{"compound": "trigonal ZnPb2SnO5", "space_group": "P3m1, no. 156", "method": "DFT (PBE)", "theoretical band gap Eg [eV]": 0.0}
{"compound": "orthorhombic TlNbO4", "space_group": "Cmmm, no. 65", "method": "GW (G0W0 from LDA)", "remark": "doubtful: the step to a band edge, which was taken from another method's bands, may not hold here", "theoretical band gap Eg [eV]": 2.3}
{"compound": "monoclinic InAuS3", "space_group": "C2/c, no. 15", "system": "(100) in-plane biaxial strain of +2.4%, no out-of-plane cell relaxation", "method": "DFT (PBEsol)", "theoretical band gap Eg [eV]": 0.5}
{"compound": "monoclinic Pt5Ni3Ge2Si6", "space_group": "Pm, no. 6", "system": "ε_[100] = +2.25%, uniaxial", "method": "vdW-DF", "theoretical band gap Eg [eV]": 0.0}
{"compound": "beta-Ge3N4", "space_group": "P63/m", "system": "started as P63", "method": "optB86b-vdW", "theoretical band gap Eg [eV]": 2.2}
{"compound": "tetragonal CdHgTe2", "space_group": "P-4m2, no. 115", "system": "ε_biax = +1% in the (100) plane", "method": "DFT (PBEsol)", "theoretical band gap Eg [eV]": 0.0}
{"compound": "tetragonal SrPd2As2", "space_group": "I4/mmm, no. 139", "system": "at 2 GPa", "method": "DFT (PBE)", "theoretical band gap Eg [eV]": 0.0, "observed": "SrPd2As2 (I4/mmm) at ambient pressure: band gap 0 eV (a metal, no gap)"}
{"compound": "monoclinic Pb2TeSe5", "space_group": "C2/c, no. 15", "method": "HSE06@PBE", "theoretical band gap Eg [eV]": 0.6}